Computed values

Within r2SCAN + SOC, monoclinic FeRuP₄ (P2/m) (remark: The undoped crystal's own electrons and holes change the coefficient by 10 μV/K or more up to 10¹⁹ per cm³ at 600 K and up to 10²⁰ at 900 K, and the second set's often at heavier doping and lower temperature too. Those values hang on the gap, and on giving electrons and holes the same relaxation time. r2SCAN usually makes a gap too narrow. HSE06 gives these bands a gap of 1.11 eV) is found to have a undoped Seebeck coefficient (best conducting, 300 K) of -20 μV/K, a undoped Seebeck coefficient (best conducting, 600 K) of -28 μV/K, a undoped Seebeck coefficient (best conducting, 900 K) of 8 μV/K, a undoped Seebeck coefficient (second, 300 K) of 567 μV/K, a undoped Seebeck coefficient (second, 600 K) of 285 μV/K and a undoped Seebeck coefficient (second, 900 K) of 154 μV/K.
Hole carriers in tetragonal PrSF (P4/nmm) was studied in HSE06, where its Seebeck coefficient at 900 K (doping 1e+18 per cm³) equals 717 μV/K, its Seebeck coefficient at 900 K (doping 1e+19 per cm³) equals 519 μV/K, its Seebeck coefficient at 900 K (doping 1e+20 per cm³) equals 324 μV/K and its Seebeck coefficient at 900 K (doping 1e+21 per cm³) equals 151 μV/K.
Within r2SCAN, hexagonal La₃CoAlS₇ (P6₃) is found to have a mean on site force constant (La) of 113 N/m, a mean on site force constant (Co) of 65 N/m, a mean on site force constant (Al) of 216 N/m and a mean on site force constant (S) of 111 N/m.
Within r2SCAN, Sr2AgAuO4 (C2/m) (remark: without LO-TO splitting) is found to have a top optical phonon of 554 cm-1.
Within r2SCAN, tetragonal Cu₂ZnSiSe₄ (I4̄2m) is found to have a highest phonon frequency of 417 cm-1, a highest longitudinal phonon frequency at gamma of 417 cm-1, a mean phonon frequency of 173 cm-1, a Debye temperature of the mean phonon frequency of 332 K, a widest phonon gap of 153 cm-1 and a zero point energy of 32.2 meV/atom.
orthorhombic CrCl₂ (Pnnm) was studied in r2SCAN+U, where its mean on site force constant (Cr) equals 134 N/m and its mean on site force constant (Cl) equals 83 N/m.
Within r2SCAN, LiBO2 (P21/c) is found to have a static permittivity of 5.
Within r2SCAN+rVV10, trigonal Cd₃Te₂S (P3m1) is found to have a mean phonon frequency (Cd) of 96 cm-1, a mean phonon frequency (Te) of 112 cm-1 and a mean phonon frequency (S) of 218 cm-1.
Hole carriers in CaGeO₃ wollastonite was studied in r2SCAN + SOC (remark: The holes are so heavy that they may hop rather than move in bands, which the calculation assumes), where its highest power factor over relaxation time (300 K) equals 3.8 ×10¹⁰ W/(m K² s), its highest power factor over relaxation time (600 K) equals 4.8 ×10¹⁰ W/(m K² s) and its highest power factor over relaxation time (900 K) equals 5.3 ×10¹⁰ W/(m K² s).
Within r2SCAN+rVV10, monoclinic Au₃F₈ (P2₁/c) (temp. 300 K) is found to have a lattice thermal conductivity (a) of 1.0 W/(m K), a lattice thermal conductivity (b) of 2.1 W/(m K) and a lattice thermal conductivity (c) of 1.4 W/(m K).
FePdSbO6 (P-31c) was studied in r2SCAN+U (remark: without LO-TO splitting), where its top optical phonon equals 693 cm-1.
Within r2SCAN+rVV10, Na2Ga2GeSe6 (Fdd2) (remark: without LO-TO splitting) is found to have a top optical phonon of 298 cm-1.
rhombohedral Sc₃AlO₆ (R3̄) was studied in r2SCAN, where its highest polar longitudinal frequency equals 762 cm-1.
Ba2YAlS5 (Cmc21) (at 600 K) was studied in r2SCAN+rVV10, where its cubic forces at classical thermal displacements percent of harmonic equals 27, its four phonon percent of heat carrying phonons scattering equals 12 and its tunnelling percent of conductivity equals 12.
monoclinic Sr₃Si₂As₄ (C2/c) was studied in r2SCAN+rVV10, where its volume equals 27 Å³/atom. Measurements on it find a volume of 26.78 Å³/atom (diffraction).
Within PBEsol on HSE06 bands + SOC, conduction electrons in 1T-HfSe₂ (P3̄m1) (remark: The power factor isn't converged with the carriers' mesh of wavevectors) is found to have a conductivity mass at 300 K (a) of 0.38 m_e and a conductivity mass at 300 K (c) of 1.8 m_e.
Within r2SCAN, AlGeP (P3m1) (at 600 K) is found to have a frequency below which heat is carried in 100 nm grains (50%) of 113 cm-1 and a frequency below which heat is carried in 100 nm grains (90%) of 218 cm-1.
Within r2SCAN+rVV10, Rb3FeS3 (P21/c) is found to have a mean on site force constant (Rb) of 33 N/m, a mean on site force constant (Fe) of 181 N/m and a mean on site force constant (S) of 92 N/m.
monoclinic Ca₂SnVO₆ (P2₁/c) was studied in HSE06, where its electronic permittivity equals 4.46, its refractive index equals 2.11, its birefringence equals 0.051, its reflectance below the gap equals 0.128 and its electronic polarisability equals 14.8 Å³ per formula unit.
Within HSE06 + SOC, conduction electrons in monoclinic RbV₃O₈ (P2₁/m) is found to have a highest power factor over relaxation time (300 K) of 6.8 ×10¹⁰ W/(m K² s), a highest power factor over relaxation time (600 K) of 11 ×10¹⁰ W/(m K² s) and a highest power factor over relaxation time (900 K) of 13 ×10¹⁰ W/(m K² s).
Within r2SCAN, orthorhombic La₂MnN₃ (Immm) (temp. 600 K) is found to have a frequency below which heat is carried in 100 nm grains (50%) of 111 cm-1 and a frequency below which heat is carried in 100 nm grains (90%) of 361 cm-1.
Conduction electrons in monoclinic Hg₃TeSe₂ (Cc) was studied in r2SCAN + SOC (remark: The undoped crystal's own electrons and holes change the coefficient by 10 μV/K or more up to 10¹⁸ per cm³ at 300 K, up to 10¹⁹ at 600 K and up to 10¹⁹ at 900 K, and the second set's often at heavier doping and lower temperature too. Those values hang on the gap, and on giving electrons and holes the same relaxation time. r2SCAN can close a real gap. HSE06 gives these bands a gap of 0.01 eV), where its Seebeck coefficient at 900 K (doping 1e+18 per cm³) equals -47 μV/K, its Seebeck coefficient at 900 K (doping 1e+19 per cm³) equals -67 μV/K and its Seebeck coefficient at 900 K (doping 1e+20 per cm³) equals -73 μV/K.
Within r2SCAN+U, trigonal BiCoTeO₆ (P3̄1c) is found to have a mean phonon frequency (Bi) of 93 cm-1, a mean phonon frequency (Co) of 343 cm-1, a mean phonon frequency (Te) of 256 cm-1 and a mean phonon frequency (O) of 463 cm-1.
Within r2SCAN, monoclinic Sr₂ScNbO₆ (C2/m) is found to have a volume of 13 Å³/atom.